With MACE-MPA-0 (machine-learned potential), we obtain for Co2Pt2Ni3 in Cmmm a Hill-averaged shear modulus G_H of 71.37 GPa, a Hill-averaged Young's modulus of 192.9 GPa, a polycrystalline Poisson's ratio ν (Hill average) of 0.351, a speed of sound (longitudinal, polycrystalline) of 4.907 km s⁻¹, a polycrystalline shear wave velocity of 2.350 km s⁻¹ and a θ_D from elastic constants of 338.5 K.

With DFT (PBEsol), we obtain for GaVO4 in Pnc2 a θ_D from elastic constants of 554.1 K.

Calculations on Sr4BiBr5 in C2/m with PET-MAD-S 1.6 (machine-learned potential) yield a Hill-averaged shear modulus G_H of 9.30 GPa, a Hill-averaged Young's modulus of 23.12 GPa, a polycrystalline Poisson's ratio ν (Hill average) of 0.243, a speed of sound (longitudinal, polycrystalline) of 2.572 km s⁻¹, a polycrystalline shear wave velocity of 1.499 km s⁻¹ and a θ_D from elastic constants of 146.7 K.

With DFT (PBEsol), we obtain for Ca2Au3Ga in R-3m a lowest optical phonon frequency at Γ (imaginary shown as negative) of 42.40 cm-1.

Calculations on InB₂N₃ in P6₃/m, no. 176 with HISS yield a theoretical E_g^dir of 3.783 eV.

Calculations on Mg₂Ge in Pnma, no. 62 with CHGNet 0.3.0 (machine-learned potential) yield an average volume per atom of 20.6 Å^3/atom.

Calculations on GeSnTe2 in P4/mmm with DFT-LDA yield a Hill-averaged shear modulus G_H of 37.34 GPa, a Hill-averaged Young's modulus of 91.47 GPa, an elastic constant C11 of 103.1 GPa, an elastic constant C12 of 60.48 GPa, an elastic constant C13 of 2.56 GPa and an elastic constant C33 of 161.4 GPa.

With DFT (PBEsol), we obtain for NaLiSn4Cl10 in I422 (at 4 GPa) an average volume per atom of 21.6 Å^3/atom.

With DFT (r2SCAN), we obtain for AuNi3Sn3 in Cm an average volume per atom of 17.2 Å^3/atom.

With DFT (PBEsol), we obtain for CsRb3Cd4O2S4 in P1 an average volume per atom of 25.3 Å^3/atom.

Calculations on Ta₂WCo₉ in R3m, no. 160 with MACE-MPA-0 (machine-learned potential) yield an average volume per atom of 12.0 Å^3/atom.

Calculations on Nb₅B₆ in Cmmm, no. 65 (+1% (001) biaxial strain, out-of-plane dimension fixed) with DFT (PBEsol) yield a mean density of states in a window of roughly ±0.4 eV centred on E_F of 0.289 states/eV per atom, a ΔE vs. the undeformed cell of 4.362 meV per atom and an average in-plane normal stress (+ tensile, − compressive) of 6.655 GPa.

Calculations on Fe₆CoMn₂Ni₃ in P4mm, no. 99 with PET-OMat-S (machine-learned potential) yield an elastic constant C44 of 112.8 GPa, a polycrystalline Poisson's ratio ν (Hill average) of 0.285, a speed of sound (longitudinal, polycrystalline) of 5.584 km s⁻¹, a polycrystalline shear wave velocity of 3.063 km s⁻¹ and a θ_D from elastic constants of 454.7 K.

Calculations on Ca₂PbCl₆ in P3̄1m, no. 162 (+0.75% equibiaxial strain in (0001)) with HSE06+D3 yield an out-of-plane strain normal to (0001) of -0.774 %.

Calculations on B₇NP₃As₃ in R3m, no. 160 with DFT (PBEsol) yield a formation energy per atom of -0.12 eV per atom.

With PBEsol+DMFT, we obtain for NbSn₂SSe₅ in P3m1, no. 156 (at 3 GPa) a maximum long-time d-shell magnetic moment in the paramagnetic phase of 0.225 Bohr magnetons, a max. instantaneous d moment of 1.718 Bohr magnetons and an effective mass enhancement of 1.168.

Calculations on Cs3KRb2Te6 in Imm2 with PBEsol+D3 yield a hole effective mass (harmonic mean over directions) of 1.166 mₑ.

With HISS, we obtain for CaRh₃Ge₂ in P6/mmm, no. 191 a theoretical bandgap energy of 0.00 eV.

With DFT (r2SCAN), we obtain for Ca₂CrAs₃ in P1̄, no. 2 a formation energy per atom of -0.79 eV per atom.

With DFT (r2SCAN), we obtain for Mg2C in Fm-3m an incompressibility of 100 GPa. Experimentally, it has a bulk modulus of 87 GPa (cubic).

Calculations on C₁₄H₈Hg₂I₄S₆ in P1̄, no. 2 (+0.75% equibiaxial strain in (001)) with PBEsol+D3(BJ) yield a theoretical bandgap energy of 1.88 eV.

Calculations on cubic perovskite RbHgF3 in Pm-3m with DFT (PBEsol) yield an average volume per atom of 18.8 Å^3/atom. As measured, it has a volume of 17.86 Å³/atom (diffraction).

Calculations on Cr₇Ir in P4/mmm, no. 123 with DFT (r2SCAN) (remark: doubtful) yield a formation energy per atom of -0.01 eV per atom.

Calculations on WCrO₆ in P4/nmm, no. 129 with vdW-DF-C09 yield a mean density of states in a window of roughly ±0.4 eV centred on E_F of 0.120 states/eV per atom.

With DFT-LDA, we obtain for Nb4Ru5Ag in C2/m a mean density of states in a window of roughly ±0.2 eV centred on E_F of 0.618 states/eV per atom.

With BEEF-vdW, we obtain for Sc₂Ni₄AlSi₃ in P4̄m2, no. 115 (at the lattice parameters of Y₂Ni₄AlSi₃) a mean density of states in a window of roughly ±0.2 eV centred on E_F of 0.593 states/eV per atom.

Calculations on In3PAs2 in Imm2 with GFN1-xTB (tight binding) yield an average volume per atom of 27.5 Å^3/atom.

Calculations on W2GaC in P63/mmc with DFT (PBEsol) yield a lowest optical phonon frequency at Γ (imaginary shown as negative) of 59.69 cm-1.

With rev-vdW-DF2, we obtain for Nb₃SnS₅Se₃ in P3m1, no. 156 (at 1.5 GPa) a theoretical bandgap energy of 0.00 eV.

With DFT (PBEsol), we obtain for La2InO2 in I4/mmm (-0.8% biaxial strain in the (001) plane) an average volume per atom of 23.0 Å^3/atom.

Calculations on GeSnSTe in P4/mmm, no. 123 (at 6 GPa) with DFT-LDA yield an average volume per atom of 23.0 Å^3/atom.

With GW (G0W0@HSE06), we obtain for KGeP in P6₃mc, no. 186 a theoretical bandgap energy of 1.75 eV.